DFT results

As measured, GaS (P63/mmc) has a formation enthalpy of -210 kJ/mol (298 K). When GaS [R3m] is calculated with r²SCAN+rVV10, the energy of formation is -0.8 eV per atom.